* HfSSe (space group R3m), atomically thin sheet, 3-layer stack: PBE0@PBE calculated band-gap energy 1.80 eV
* aluminum arsenide: GW (G0W0@PBEsol) calculated band-gap energy 1.92 eV; vs experimental value: band gap 2.16 eV (approximate)
* SrCdF4(11-20) surface (space group R-3m), 7.9 Å thick film: HSE06@PBE calculated band-gap energy 6.13 eV
* GeSb2S2Te2 (space group R3m), atomically thin sheet, 1L: HSEsol (remark: doubtful: the step to a band edge, which was taken from another method's bands, may not hold here) calculated band-gap energy 0.32 eV
* HfTiO4 (space group I-4m2): r2SCAN+rVV10 calculated band-gap energy 2.63 eV; vs experimental value: HfTiO4 (orthorhombic, Pbcn): optical gap 3.42 eV (nanostructure, nanocrystalline sputtered film, allowed indirect transition, optical transmission)
* ordered PbS0.5Se0.5(11-20) surface (space group R-3m), 8.5 Å thick film: HSE06@PBE calculated band-gap energy 1.73 eV; vs experimental value: bulk PbS0.5Se0.5 (alloy, Fm-3m): band gap 0.33 eV (300 K)
* Sr2PdAu3Ge4 (space group C222): SCAN calculated band-gap energy 0.00 eV
* Ag2PbSnSe4 (space group C2): PBE calculated band-gap energy 0.50 eV